Calculated properties

| compound | symmetry | lab value | functional | remark | formation energy from the elements [eV per atom] |
|---|---|---|---|---|---|
| BaSc2Zn2 | Cmmm, #65 | - | r2SCAN | - | -0.11 |
| 3R-MoS2 | R3m | MoS2 (P63/mmc): formation enthalpy = -275.7 kJ/mol (298 K) | LDA | - | -1.11 |
| Pt2InZn | Pmmm, #47 | - | r2SCAN | - | -0.53 |
| Ti2VAlN2 | Imm2, #44 | - | PBEsol | - | -1.05 |
| InGa2AlP4 | Pm | - | WC | doubtful: it includes the strain energy of another functional's geometry | -0.38 |
| Cd3Zn2Al | Cmmm, #65 | - | r2SCAN | - | 0.15 |
| Ga4BSb5 | Imm2, #44 | - | vdW-DF-cx | doubtful: it includes the strain energy of another functional's geometry | 0.05 |
| Cs4Au2HCl | P2/m | - | MS2 | doubtful: it includes the strain energy of another functional's geometry | -0.61 |